Calculated properties

According to HSE06, hexagonal MoN2 (P-6m2, No. 187) has a theoretical electronic band gap of 1.25 eV.
At the r2SCAN+rVV10 level, monoclinic AlLa2Se5 (Cm, No. 8) shows a density of 5.36 g/cm³, a ΔE vs. competing phases of 17 meV/atom and a cohesion energy of 5.03 eV atom⁻¹.
According to r2SCAN+U, FeSc3O6 (R3) has a theoretical minimum vertical gap between the valence and conduction bands of 3.02 eV.
At the r2SCAN level, Cu2S (Cmc21) shows a magnetization M of 0.00 μB/atom.
According to r2SCAN, trigonal TiTlTe2 (P-3m1, No. 164) (remark: the magnetic order is undecided) has a magnetization M of 0.21 μB/atom.
According to r2SCAN, cubic BaSO4 (P-43m, No. 215) has a volume of 16.8 Å^3/atom. Experiment gives BaSO4 (Pnma) a volume of 14.44 Å³/atom (diffraction).
According to r2SCAN+rVV10, a (1 1 0)-oriented cubic CdAuPtY surface (F-43m, No. 216) has a vacuum work function of 3.94 eV.
At the r2SCAN level, trigonal Sn2NiCo3 (P-3, No. 147) (remark: the magnetic order is undecided) shows a maximum local moment m_max of 1.96 μB, a magnetization of 0.69 T, an absolute spin polarisation at the Fermi level of 37 % and a lowest energy among non-FM spin configurations, referenced to FM of 0.0 meV per magnetic atom.
At the r2SCAN+rVV10 level, trigonal Sc2CHF (P3m1, No. 156) shows an enthalpy of formation of -1.73 eV atom⁻¹.
At the r2SCAN level, orthorhombic TaZrInN4 (Pnma, No. 62) shows an enthalpy of formation of -0.94 eV atom⁻¹.
According to r2SCAN+rVV10, LaAgSb2O5 (P21) has a volume of 15.9 Å^3/atom.
According to r2SCAN, monoclinic NbNaO3 (C2/c, No. 15) has an enthalpy of formation of -2.64 eV atom⁻¹. As measured, NbNaO3 (Pbcm) has a formation enthalpy of -1315.9 kJ/mol (298 K).
According to r2SCAN, orthorhombic NiTi2B3 (Cmcm, No. 63) has a bulk modulus B of 238 GPa.
According to r2SCAN+rVV10, triclinic RhSbTeO6 (P-1, No. 2) has a volume of 11.9 Å^3/atom.
According to r2SCAN, tetragonal Mn2NiLaN3 (P4/nmm, No. 129) has a volume of 12.3 Å^3/atom.
At the r2SCAN level, tetragonal Al2Cu2Mn2Ba5As6Te2 (I-4m2, No. 119) shows a bulk modulus B of 50 GPa.
At the r2SCAN level, monoclinic MgSmSr2N3 (P2_1, No. 4) shows a volume of 17.8 Å^3/atom.
At the r2SCAN+rVV10 level, monoclinic SnPtS2 (Pc, No. 7) shows a volume of 21.1 Å^3/atom.
At the HSE06 level, triclinic N2H8Rb3Al4TaF22 (P1, No. 1) shows an enthalpy of formation of -2.75 eV atom⁻¹.
According to r2SCAN, rhombohedral Os3Ru6Ti7Sb4 (R-3m, No. 166) has a volume of 16.2 Å^3/atom.
At the r2SCAN+rVV10 level, Mg2Fe2Se5 (P2/c) shows a volume of 22.4 Å^3/atom.
At the r2SCAN+U level, NiV2O6 (P-1) shows a shear modulus G of 61 GPa and an elastic modulus (E) of 154 GPa.
According to r2SCAN, rhombohedral HfSc7O4N4 (R-3m, No. 166) has a magnetization M of 0.00 μB/atom.
At the rev-vdW-DF2 level, trigonal WPtSe4 (P312, No. 149) shows an enthalpy of formation of -0.44 eV atom⁻¹.
At the rev-vdW-DF2 level, rhombohedral Ga2GeSi2Te3 (R3m, No. 160) shows a theoretical electronic band gap of 0.12 eV.
At the r2SCAN+U level, trigonal RuMnLiO4 (P3_121, No. 152) (remark: the magnetic order is undecided) shows a magnetization M of 0.29 μB/atom.
At the r2SCAN level, Mn2Ru2Al (I4/mmm) shows an enthalpy of formation of -0.36 eV atom⁻¹.
According to r2SCAN, ZnOs2O6 (P42/mnm) has a density of 9.23 g/cm³, a ΔE vs. competing phases of -27 meV/atom and a cohesion energy of 5.10 eV atom⁻¹.
According to r2SCAN, Co2PtB (Cmcm) has a maximum local moment m_max of 1.52 μB, a magnetization of 0.83 T, an absolute spin polarisation at the Fermi level of 44 % and a lowest energy among non-FM spin configurations, referenced to FM of 32 meV per magnetic atom.
According to r2SCAN+rVV10, a (1 0 0)-oriented tetragonal ScCsO2 surface (I-42d, No. 122) has a surface formation energy of 1.11 J/m2.
According to r2SCAN, monoclinic Mg2SrO3 (P2_1/m, No. 11) has a volume of 13.2 Å^3/atom.
At the r2SCAN level, hexagonal GeS (P6_3mc, No. 186) shows a theoretical electronic band gap of 2.12 eV. In the lab, GeS (Pnma) shows a band gap of 1.6 eV.